First-principles data

Q: What does GGA-PBE give for a (110)-oriented rock-salt InSe surface (8.4 Å film)?
A: The vacuum work function is 4.30 eV.
In the lab, InSe (R3m) shows a work function of 4.5 eV ((001) face, XPS secondary-electron cutoff).

Task: estimate the GGA-PBE result for a thin (001)-oriented layer of Ge1 Rh1 (about 10 Å thick, with Si for the outermost Ge).
Answer: vacuum work function 4.59 eV

Task: estimate the DFT-LDA result for a thin (001)-oriented layer of Nb (about 12 Å thick).
Answer: vacuum work function 3.85 eV

Task: estimate the DFT-LDA result for a sheet of Hf3ZrSn4Te16.
Answer: vacuum work function 5.35 eV

Task: estimate the GGA-PBE result for the (001) surface of C54 TiSi2 (Fddd) (8.6 Å film).
Answer: vacuum work function 3.67 eV
As measured, TiSi2 (Fddd) has a work function of 3.95 eV.

Q: What does optB88-vdW give for a 2D form of In1 Sc1 Se3 (P3m1) (2 layers) (remark: doubtful)?
A: The vacuum work function is 4.05 eV.

Task: estimate the GGA-PBE result for the (110) surface of TiGeSi (F222) (8.4 Å film).
Answer: vacuum work function 4.01 eV

Task: estimate the DFT-LDA result for a (010)-oriented Ge1 Hf1 Ni1 Si1 surface (P21/m) (5.5 Å film).
Answer: vacuum work function 4.42 eV

Task: estimate the r2SCAN meta-GGA result for the P_Se defect (site 4 of 5) in a sheet of S1 Se5 Sn3 (1 in 15).
Answer: vacuum work function 6.26 eV

Task: estimate the r2SCAN meta-GGA result for the (10-11) surface of Ta2VN3 (P-62m) (9.6 Å film).
Answer: vacuum work function 3.80 eV

Task: estimate the GGA-PBEsol result for the (100) surface of FeB-type TiSi (Pnma) (12.9 Å film).
Answer: vacuum work function 2.98 eV

Task: estimate the vdW-DF result for a (11-20)-oriented H1 I1 Ni1 surface (P63/mmc) (8.8 Å film).
Answer: vacuum work function 5.18 eV

Q: What does DFT-LDA give for the (100) surface of PtNiGeSi (Pmn21) (3.5 Å film)?
A: The vacuum work function is 5.00 eV.

Q: What does GGA-PBE give for the Br_S defect in a sheet of Ga1 S1 (1 in 18) (remark: doubtful)?
A: The vacuum work function is 3.77 eV.

Q: What does r2SCAN meta-GGA give for a (10-10)-oriented Mo1 N1 surface (P63/mmc) (12.4 Å film)?
A: The vacuum work function is 4.82 eV.
In the lab, Mo1 N1 (phase not stated) shows a work function of 5.33 eV (capacitor top electrode material).

Q: What does DFT-LDA give for a (10-10)-oriented anti-CdI2-type Ti2O surface (12.9 Å film)?
A: The vacuum work function is 3.38 eV.